{"compound": "Zn3SSeTe", "space_group": "P3m1", "method": "PW91", "lowest optical phonon frequency at Γ (imaginary shown as negative) [cm-1]": 31.42}
{"compound": "TaBiPb2O6", "space_group": "R-3, rhombohedral", "system": "-1% axial strain in the [11-20] direction", "method": "DFT (PBE)", "mean ε_trans [%]": 0.376}
{"compound": "VTa3C4", "space_group": "C2/m, monoclinic", "system": "constrained to the Ta3NbC4 lattice", "method": "DFT (PBE)", "N(E) within ~0.2 eV of E_F [states/eV per atom]": 0.450, "spin polarization near the Fermi level [%]": 2.40, "maximum atom-resolved spin moment [Bohr magnetons]": 0.264}
{"compound": "PbGeSSe", "space_group": "Pmn21", "system": "+4.5% shear strain between [001] and [100]", "method": "hybrid DFT (HSE06)", "theoretical bandgap energy [eV]": 0.68}
{"compound": "rutile-type PdF2", "system": "constrained to the CrF2 lattice", "method": "DFT (PBE)", "N(E) within ~0.2 eV of E_F [states/eV per atom]": 0.786}
{"compound": "Fe2RuZn", "space_group": "Fm-3m", "method": "SevenNet-l3i5 (machine-learned potential)", "remark": "without LO-TO splitting", "top zone-centre optical mode [cm-1]": 187}
{"compound": "SnGeSSe3", "space_group": "P3m1", "method": "PBE+D3(BJ)", "atomic volume [Å³/atom]": 23.2}
{"compound": "simple cubic Sb", "method": "PBE+SOC", "atomic volume [Å³/atom]": 30.4, "measured": "volume 31.55 Å³/atom (diffraction)"}
{"compound": "ordered W0.75Mo0.25STe", "space_group": "Pm, monoclinic", "method": "r²SCAN+D3(BJ)", "atomic volume [Å³/atom]": 22.4}
{"compound": "B-Ta2O5", "method": "DFT (LDA)", "ΔE_f [eV/atom]": -3.30, "measured": "Ta2O5 (phase not stated): formation enthalpy -488.8 kcal/mol, or -3.028 eV/atom (298 K, combustion calorimetry)"}
{"compound": "ordered Sc0.5In0.25Al0.25N", "space_group": "P2/m, monoclinic", "method": "WC", "remark": "doubtful: it includes the strain energy of another functional's geometry", "ΔE_f [eV/atom]": -1.44}
{"compound": "ordered Ba0.5Sr0.5FCl", "space_group": "Imma, orthorhombic", "method": "PBE+D3(BJ)", "hole conductivity effective mass (directional harmonic mean) [mₑ]": 1.750}